SrPbSe2 (space group C2/m), on the lattice of SrSnSe2 by r²SCAN0 => calculated min. direct gap 2.179 eV
rhombohedral Li2AgBiI6 (space group R3) by r²SCAN+D3(BJ) => calculated min. direct gap 2.904 eV
tetragonal KAlSiO4 (space group I-4) by RS-DDH => calculated min. direct gap 8.837 eV
Hf3S3SeTe2 (space group P31m) by rVV10 => calculated min. direct gap 0.953 eV
rhombohedral CsScSeTe (space group R3m) by GW (G0W0@HSE06) => calculated min. direct gap 2.546 eV
tetragonal K2SeCl4 (space group I4/mmm), cell parameters taken from K2TeCl4 by LAK => calculated min. direct gap 2.546 eV
trigonal HfSn4S6Se4 (space group P3m1), (0001) plane strained biaxially by -0.75% by HSE06+D3(BJ) => calculated min. direct gap 1.789 eV
tetragonal Na2AgAsS4 (space group I-4) by r²SCAN+D3(BJ) => calculated min. direct gap 1.402 eV
orthorhombic barium stannate (space group Cmcm) by DFT-HSE06 => calculated min. direct gap 3.785 eV [measured: BaSnO3 (cubic perovskite, Pm-3m): smallest direct gap 3.1 eV (single crystal, optical transmission)]
half-Heusler ZrCoAs, +2.4% (001) biaxial strain, out-of-plane dimension fixed by DFT-HSE06 => calculated min. direct gap 2.414 eV, strain energy E_s 21.61 meV per atom, half-trace of the in-plane stress tensor (compression negative) 8.754 GPa
CuAu-ordered GaAlN2 (space group P-4m2), +1.12% shear strain between [100] and [001] by WC => calculated min. direct gap 2.866 eV
hexagonal Mo2Se3Te (space group P-6m2) by TPSSh => calculated min. direct gap 1.006 eV [measured: Mo2Se3Te (alloy, P63/mmc): optical gap 1.42 eV (1 layer, photoluminescence peak)]
SnTl2Se2O8 (space group R-3m) by TM => calculated min. direct gap 3.180 eV
trigonal Al5BN6 (space group P31m) by DFT-HSE06 => calculated min. direct gap 5.998 eV
tetragonal Cu2AlGaS4 (space group I-4) by WC => calculated min. direct gap 1.412 eV
rhombohedral Mg2Sc3AlO8 (space group R-3m) by DFT-HSE06 => calculated min. direct gap 6.112 eV
tetragonal germanium dioxide by DFT-HSE06 => calculated min. direct gap 3.849 eV [measured: band gap 4.68 eV (rutile, 10 K, optical absorption)]
MgZn5CdO7 (space group Cm) by evGW0@r²SCAN => calculated min. direct gap 2.487 eV
rhombohedral Cd2Hg2SeTe3 (space group R3m) by B3PW91 => calculated min. direct gap 0.555 eV
SrHfV2O8 (space group P-3m1) by r²SCAN0 => calculated min. direct gap 5.910 eV
monoclinic Zn2Cd3SeS4 (space group Cm) by DFT-PBEsol => calculated min. direct gap 1.139 eV
tetragonal Lu3O4Br (space group P4/mmm), cell parameters taken from La3O4Br by DFT-r2SCAN => calculated min. direct gap 2.920 eV
GaAl2As2Sb (space group I-4m2) by HLE17 => calculated min. direct gap 1.145 eV
IrSiSe (space group P21/c), on the lattice of IrSiTe by DFT-HSE06 => calculated min. direct gap 1.594 eV